Fe2PtNi5 (P4/mmm), under uniaxial strain of -0.5% in the [001] direction / EAM (force field) / cell volume per atom: 11.3 Å^3/atom
Pb2SSe (P4/mmm), (110) biaxial strain, ε = +2.4% / PET-OMat-S (machine-learned potential) / cell volume per atom: 29.8 Å^3/atom
ThAl (Cmcm) / r2SCAN+rVV10 / cell volume per atom: 26.7 Å^3/atom
SiC7 (P-43m) / PBE+D3(BJ) / cell volume per atom: 6.8 Å^3/atom
Zr2TiSnS8 (C2/m), C2/m chemical order, 33% hetero-pairs / PET-OMat-S+D3(BJ) (machine-learned potential) / cell volume per atom: 21.8 Å^3/atom
NiW (P4/mmm) / DFT (LDA) / cell volume per atom: 12.7 Å^3/atom
Al2SnO5 (Cmcm), (001) biaxial strain, ε = -0.8% / MACE-MPA-0 (machine-learned potential) / cell volume per atom: 11.2 Å^3/atom
CSi13 (R3) / SCAN / cell volume per atom: 18.2 Å^3/atom
TaNb3Bi4 (Pmm2) / PET-MAD-S 1.6 (machine-learned potential) / cell volume per atom: 23.0 Å^3/atom
Ti2TaVSi4 (Pmmm), under uniaxial strain of -1.5% in the [010] direction / DFT-r2SCAN / cell volume per atom: 14.3 Å^3/atom
R8 Ge (R-3) / Tersoff (force field) (remark: doubtful: this method may have relaxed the cell to another structure than the given one) / cell volume per atom: 21.0 Å^3/atom; vs expt.: Ge (Fd-3m): volume 22.64 Å³/atom (298 K, diffraction)
Hg2TeSe (Fmmm) / DFT-PBE / cell volume per atom: 28.6 Å^3/atom
NbTiO4 (Cmmm) / MACE-MPA-0 (machine-learned potential) / cell volume per atom: 11.5 Å^3/atom
Pb2ZrSnO6 (P4/mmm) / DFT (LDA) / cell volume per atom: 13.5 Å^3/atom
Ga3AlP3As (R3m), (0001) biaxial strain, ε = +1% / GFN1-xTB (tight binding) / cell volume per atom: 22.7 Å^3/atom
HfZrTiN3 (P3m1), (0001) biaxial strain, ε = -1.2% / PET-MAD-S 1.6 (machine-learned potential) / cell volume per atom: 11.0 Å^3/atom
ZrNb7N8 (C2/m), (010) biaxial strain, ε = +1% / PET-OMAD-S (machine-learned potential) / cell volume per atom: 10.8 Å^3/atom
anduoite (RuAs2), (001) biaxial strain, ε = +1.6% / MACE-MPA-0 (machine-learned potential) / cell volume per atom: 17.5 Å^3/atom; vs expt.: unstrained RuAs2 (Pnnm): volume 16.61 Å³/atom (diffraction)
BaSnHfTiO6 (F-43m) / MACE-MPA-0 (machine-learned potential) / cell volume per atom: 13.6 Å^3/atom
Al2O3 (R-3) / DFT-PBEsol / cell volume per atom: 9.0 Å^3/atom; vs expt.: Al2O3 (R-3c): volume 8.49 Å³/atom (diffraction)
Li2NiAs2 (Cmcm) / PET-OMat-S (machine-learned potential) / cell volume per atom: 16.7 Å^3/atom
SrMn4CrO7 (Cmc21) / PBE+U / cell volume per atom: 13.5 Å^3/atom
PtHgPb4 (I422) / rSCAN / cell volume per atom: 26.2 Å^3/atom
NbW2CN2 (P3m1) / DFT-PBEsol / cell volume per atom: 12.3 Å^3/atom
defect chalcopyrite CdIn2Te4 / DFT-r2SCAN / cell volume per atom: 36.3 Å^3/atom; vs expt.: volume 34.10 Å³/atom (diffraction)
Sr2HfFeO6 (Fm-3m) / DFT-r2SCAN / cell volume per atom: 12.1 Å^3/atom
Fe7Co (C2/m), under uniaxial strain of -1.5% in the [001] direction / MACE-MPA-0 (machine-learned potential) / cell volume per atom: 11.7 Å^3/atom
LaScO3 (P3m1) / PET-OMat-S (machine-learned potential) / cell volume per atom: 14.2 Å^3/atom; vs expt.: LaScO3 (Pnma): volume 13.31 Å³/atom (diffraction)
GaBNP (P-6m2) / PBE+D3(BJ) / cell volume per atom: 16.1 Å^3/atom
ScInAlN3 (Imm2), under uniaxial strain of +2.4% in the [001] direction / DFT-PBEsol / cell volume per atom: 10.9 Å^3/atom
rock-salt AlAs (Fm-3m), (001) biaxial strain, ε = +3% / LAK / cell volume per atom: 19.3 Å^3/atom; vs expt.: unstrained AlAs (F-43m): volume 22.67 Å³/atom (diffraction)
GaAs (P6_3/mmc) / DFT-r2SCAN / cell volume per atom: 19.1 Å^3/atom; vs expt.: GaAs (F-43m): volume 22.59 Å³/atom (diffraction)